Simulation summary

Task: estimate the hybrid DFT (HSE06) result for the (100) surface of BaTe3 (barium tritelluride) (P-421m, tetragonal) (7.9 Å film).
Answer: valence band maximum below the vacuum level 5.69 eV

Task: estimate the DFT-PBE result for a two-dimensional crystal of GaTe (gallium telluride).
Answer: unit-cell parameter a 4.135 Å and distance between the outermost atomic planes 5.017 Å

Task: estimate the PBE+D3(BJ) result for a neutral Nb-on-Mo antisite in MoNbS4 (P-6m2) (under -1.2% of biaxial strain in the (0001) plane, 24-atom cell) (remark: doubtful).
Answer: density of electronic states g(E) within roughly 0.4 eV on either side of the Fermi level 0.493 states/eV per atom

Q: What does DFT-PBE give for a substitutional manganese impurity at the platinum site in Ir2PtCu2Al3 (Cmm2, orthorhombic) (1 in 4)?
A: The density of electronic states g(E) within roughly 0.4 eV on either side of the Fermi level is 0.413 states/eV per atom, the spin polarization near E_F is -2.33 %, the M_tot per cell is 3.694 μ_B and the maximum spin magnetic moment on a single atom is 3.315 μ_B.

Q: What does DFT (r2SCAN) give for the ordered Al0.5In0.5CuO2(11-20) surface (P-3m1, trigonal) (7.8 Å film)?
A: The E_surf is 0.91 J/m2.

Q: What does DFT-PBE give for a neutral vacancy on the gallium sublattice in CuAu-ordered GaAs0.5Sb0.5 (32-atom cell, from the pure elements)?
A: The formation energy is 2.26 eV.

Task: estimate the r²SCAN+D3(BJ) result for ordered Hf0.5Ti0.5S2 (P2/m, monoclinic).
Answer: cell volume per atom 20.6 Å³/atom

Task: estimate the revPBE result for the (100) surface of ZrO2 (zirconia) (C2/m, monoclinic) (6.3 Å film).
Answer: theoretical bandgap energy 4.40 eV
When bulk ZrO2 (P21/c) is measured, the band gap is 5.5 eV.